Simulation summary

With AM05, we obtain for NaCu3Ru2S6 in C2/m a N(E) within ~0.4 eV of E_F of 0.526 states/eV per atom. With RPBE, we obtain for rock-salt niobium(IV) carbide in Fm-3m (at a pressure of 4.5 GPa) an atomic volume of 11.2 A^3/atom. Measurements on NbC (Fm-3m) at ambient pressure find a volume of 11.16 Å³/atom (diffraction). Calculations on ReMoO6 in P4/mmm with LDA (remark: doubtful) yield a ⟨d_NN⟩ of 1.857 Å and a minimum first-shell distance around Re of 1.849 Å. With LDA, we obtain for In3Ga2Sb5 in R3m (+0.75% biaxial strain in the (0001) plane) (remark: doubtful) a N(E) within ~0.2 eV of E_F of 0.032 states/eV per atom. With GGA-PBEsol, we obtain for CuPt-type In0.5Ga0.5P (at a pressure of 4.5 GPa) (remark: without LO-TO splitting) a top zone-centre optical mode of 379 1/cm. In experiments on In0.5Ga0.5P (alloy, F-43m) at ambient pressure, the highest zone-centre phonon is 372 cm⁻¹ (infrared transmission). Calculations on Hf4SSe6Te in P3m1 with PBE+D3(BJ) yield an a-axis length of 3.709 Å, a unit-cell parameter c of 24.52 Å, a density ρ of 7.660 g/cm3, a ⟨d_NN⟩ of 2.660 Å, a minimum first-shell distance around Se of 2.640 Å and a longest center-to-vertex distance in the Se coordination polyhedron of 2.682 Å. With GGA-PBE, we obtain for RuRhAgAl in F-43m an atomic volume of 14.8 A^3/atom. Calculations on chalcopyrite copper gallium selenide in I-42d (+1.6% biaxial strain parallel to (001)) with GGA-PBEsol yield a frequency of the lowest Γ-point optical mode (negative values denote imaginary frequencies) of 61.73 1/cm.